Calculated properties

## cubic BAs in F-43m, cubic
CHGNet 0.3.0 (machine-learned potential) results
volume per atom: 14.2 A^3/atom
observed: volume = 13.63 Å³/atom (diffraction)

## Ca2 La1 in Fd-3m, cubic
PBEsol results
volume per atom: 40.7 A^3/atom

## Cd1 O3 Sn1 in R32, rhombohedral, +0.75% uniaxial strain along [1-100]
PBEsol results
volume per atom: 13.0 A^3/atom

## Co2 Si1 in P63/mmc, hexagonal
MACE-MPA-0 (machine-learned potential) results
volume per atom: 10.8 A^3/atom
observed: Co2 Si1 (Pnma): volume = 10.89 Å³/atom (diffraction)

## Si3 Sn1 in R3m, rhombohedral, +1.5% uniaxial strain along [0001]
PBEsol results
volume per atom: 23.5 A^3/atom

## Cr1 F6 Li2 in P42/mnm, tetragonal
MACE-MPA-0 (machine-learned potential) results
volume per atom: 11.2 A^3/atom
observed: Cr1 F6 Li2 (P21/c): volume = 10.38 Å³/atom (diffraction)

## NiAs-type SnCu, +2.25% uniaxial strain along [0001]
PBEsol results
volume per atom: 18.5 A^3/atom
observed: unstrained SnCu (P63/mmc): volume = 19.33 Å³/atom (diffraction)

## AlB2-type CaSi2
r2SCAN results
volume per atom: 20.5 A^3/atom
observed: CaSi2 (P-3m1): volume = 22.25 Å³/atom (diffraction)

## Mn1 O6 Sr2 V1 in P4/mmm, tetragonal
PBEsol results
volume per atom: 11.0 A^3/atom

## CaAl2Si2-type BaMg2As2 in P-3m1
MACE-MPA-0+D3(BJ) (machine-learned potential) results
volume per atom: 26.4 A^3/atom

## half-Heusler MgCuSn
PBEsol results
volume per atom: 19.4 A^3/atom
observed: volume = 20.09 Å³/atom (diffraction)

## Co1 Fe2 Ni4 Pd1 in Pmmm, orthorhombic, -1.5% uniaxial strain along [010]
PET-OMat-S (machine-learned potential) results
volume per atom: 11.6 A^3/atom

## rock-salt LaP in Fm-3m, cubic
PBE results
volume per atom: 27.7 A^3/atom
observed: volume = 27.18 Å³/atom (diffraction)

## B8 Fe1 Mg3 in Cmmm, orthorhombic
PET-OMat-S (machine-learned potential) results
volume per atom: 8.9 A^3/atom

## Ge1 O8 Si3 in P3, trigonal
rigid-ion Morse (force field) results
volume per atom: 17.6 A^3/atom

## ZrGeO4 in P4/nbm
MACE-MPA-0+D3(BJ) (machine-learned potential) results
volume per atom: 10.6 A^3/atom
observed: ZrGeO4 (I41/a): volume = 10.41 Å³/atom (diffraction)